Simulation summary

- BeCu2SnSe4 (Fmm2): PBEsol (remark: doubtful: it relaxed to a cell whose proportions differ from the given one's by over 8%) calculated band gap 0.0 eV
- TiNb4Mo5 (P4/mmm): r2SCAN calculated band gap 0.0 eV
- CsCl-type ScSb: LAK calculated band gap 0.0 eV
- YScZn6 (P4/mmm): WC calculated band gap 0.0 eV
- SrCa3Hf4Sb8 (R-3m): SG4 calculated band gap 0.0 eV
- marcasite FeS2 (Pnnm): GW (G₀W₀@PBE) calculated band gap 0.9 eV
- Te (R-3), at 1.5 GPa: r²SCAN+D3(BJ) calculated band gap 0.4 eV [measured: Te (hexagonal, P3121) at ambient pressure: band gap = 0.34 eV]
- NbNi2 (P6_3/mmc): SCAN+rVV10 calculated band gap 0.0 eV
- MgNiGe2 (Cmcm): SOGGA calculated band gap 0.0 eV
- Nb5Pd2 (I4/mmm): HSEsol calculated band gap 0.0 eV
- Cu3IrZn8 (Pm-3m): PBEsol calculated band gap 0.0 eV
- TiMnCrO6 (P312), [0001], [1-100] shear strain component = +3.6%: HSE06 (remark: not the ground state) calculated band gap 1.8 eV
- AgIn5 (Cmmm): SCAN+rVV10 calculated band gap 0.0 eV
- InAl3AsSb3 (R3m): HSE06 calculated band gap 1.0 eV
- D022 NbAl3, (110) plane strained biaxially by +2%: HISS calculated band gap 0.0 eV [measured: unstrained NbAl3 (phase not stated): band gap = 0 eV (metallic, no gap)]
- rock-salt ZnO, +1.5% [001] uniaxial strain: sX-LDA calculated band gap 2.9 eV [measured: unstrained ZnO (P63mc): band gap = 3.37 eV (300 K)]
- C5H12N2S (P2_1/c): HSEsol calculated band gap 5.0 eV
- C2H8MgN2O4Se2 (P2_1/c), at 8 GPa: optB86b-vdW calculated band gap 3.3 eV
- InSbSSe2 (P3m1), -0.5% [11-20] uniaxial strain: M05-2X calculated band gap 2.8 eV
- Y3Si5N9O (Pbcm): HSE06 calculated band gap 3.8 eV [measured: band gap = 4.0 eV (powder)]
- Ti3SiGe (Cmcm): optB88-vdW calculated band gap 0.0 eV
- CaB4O7 (Cmcm), (001) plane strained biaxially by +3.6%: mTASK calculated band gap 9.0 eV
- CdPb4Se5 (I4/mmm): LDA (VWN) calculated band gap 0.2 eV
- Ta3Pd (Cmmm), at 4 GPa: rev-vdW-DF2 calculated band gap 0.0 eV